- silicon monophosphide (R-3m, #166), biaxially strained by +1% in the (0001) plane: LDA theoretical Eg 0.23 eV [observed: unstrained SiP (Cmc21): band gap 1.71 eV]
- NH4At (Imm2, #44), biaxially strained by -2% in the (001) plane: PBEsol0 theoretical Eg 4.47 eV
- Pb6CdSe7 (I4/mmm, #139): r2SCAN-L theoretical Eg 0.83 eV
- CaZrSn2O7 (C2, #5), keeping the CaZrTi2O7 lattice: PBEsol theoretical Eg 2.95 eV
- W2Mo2Ir3Pt (Cmm2): HSE06 theoretical Eg 0.00 eV
- Pb3SSe2 (C2/c, #15): r²SCAN theoretical Eg 0.67 eV
- Mg2HgZn3Te6 (P3m1, #156): HSE06 theoretical Eg 1.38 eV
- AgScIrPt (F-43m, #216): r²SCAN theoretical Eg 0.00 eV
- TiAgAu (I4mm): HSE06 theoretical Eg 0.00 eV
- CdAlSbSe (R3m, #160), biaxially strained by -2% in the (0001) plane: HSE06 theoretical Eg 1.17 eV
- ZnIn2S2Se2 (P1), at 6 GPa: SCAN0 theoretical Eg 3.18 eV
- shirokshinite (KNaMg2Si4O10F2), -4.5% [100] uniaxial strain, lateral dimensions fixed: PBEsol theoretical Eg 5.37 eV
- LaSeO (Cmce, #64): HSE06 theoretical Eg 1.40 eV
- MgZn3SeSTe2 (Pm): HSE06 theoretical Eg 1.93 eV
- ordered Na2Se0.25S0.75 (Pm-3m, #221): HSE06 theoretical Eg 3.40 eV
- Ti2Pt2GeSi (R3m, #160), biaxially strained by -2% in the (0001) plane: DSH+SOC theoretical Eg 1.32 eV
- CoMnO3 (R3, #146): HSE06 (remark: doubtful: the result may owe much to the strain of another method's geometry) theoretical Eg 0.00 eV
- Mo3N2 (R-3m): r2SCAN+rVV10 theoretical Eg 0.00 eV
- CoNiCu (P4mm): BEEF-vdW theoretical Eg 0.00 eV
- YAgSi (P-6m2): HSE06 theoretical Eg 0.00 eV
- hafnium monosulfide (P63mc, #186): HSE06 (remark: doubtful) theoretical Eg 0.29 eV
- SrGa2Se2Te2 (Cccm, #66), keeping the BaGa2Se2Te2 lattice: HISS theoretical Eg 2.24 eV
- CdI2-type hafnium(IV) selenide: TPSSh theoretical Eg 1.04 eV [observed: band gap 1.13 eV (CdI2 type, indirect, optical absorption)]
- Li4HgSb2 (R-3m, #166): HSE06 theoretical Eg 1.03 eV